rhombohedral Na₂NiO₂ [R-3m] was studied in vdW-DF-cx, where its calculated band gap equals 0.00 eV.
Within WC, orthorhombic Ga₅AlAs₆ [C222] is found to have a calculated band gap of 0.65 eV.
orthorhombic SrAgCuSi₂ [F222] was studied in vdW-DF-cx, where its calculated band gap equals 0.00 eV.
Within vdW-DF-cx, monoclinic Ba₂SrPbSe₄ [P2/m] is found to have a calculated band gap of 2.31 eV.
Within DFT (PBEsol), monoclinic Rb₂AuCuTe₂ [C2/m] is found to have a calculated band gap of 1.22 eV.
Zr3N4 [C2/m] was studied in GLLB-SC, where its calculated band gap equals 2.11 eV. As measured, Zr3N4 (cubic (c-Zr3N4), I-43d) has a band gap of 1.6 eV.
orthorhombic ordered Mg₀.₆Zn₀.₂Cd₀.₂ [Imm2] (P = 1 GPa) was studied in DFT (PBEsol), where its calculated band gap equals 0.00 eV.
monoclinic Na₂YBiTe₄ [P2/m] (ε_biax = +2% in the (100) plane) was studied in evGW@r²SCAN, where its calculated band gap equals 2.06 eV.
Within HSE06 hybrid DFT, tetragonal SrAg₂PbS₄ [I-42m] is found to have a calculated band gap of 0.00 eV.
hexagonal CdS [P6₃mc] (P = 6 GPa) was studied in HSE06 hybrid DFT, where its calculated band gap equals 2.41 eV. Experiment gives CdS (phase not stated) at ambient pressure a band gap of 2.42 eV (direct, bulk).
K2NiF4-type Ca₂SiO₄ (+1.5% [001]/[100] shear strain) was studied in B3PW91, where its calculated band gap equals 6.44 eV.
rhombohedral Sb₂B₃P₄As [R3m] (same cell size and shape as Al₂B₃P₄As) was studied in TASK, where its calculated band gap equals 0.00 eV.
monoclinic Na₂CdSnSe₂S₂ [C2] was studied in r²SCAN+D3(BJ), where its calculated band gap equals 2.14 eV.
Pt2CuSi [P4/mmm] (on the lattice of Rh2CuSi) was studied in rev-vdW-DF2, where its calculated band gap equals 0.00 eV.
Within HSE06 hybrid DFT, rhombohedral ordered Sn₀.₄Ge₀.₂Si₀.₄ [R-3m] (+1.6% (0001) biaxial strain, out-of-plane dimension fixed) (remark: doubtful) is found to have a calculated band gap of 0.29 eV.
Within DFT (PBEsol), orthorhombic SrAl₂O₄ [Pnma] (P = 5 GPa) is found to have a calculated band gap of 4.53 eV. Experiment gives SrAl2O4 (P21) at ambient pressure an optical gap of 6.5 eV (onset of fundamental absorption in VUV spectra).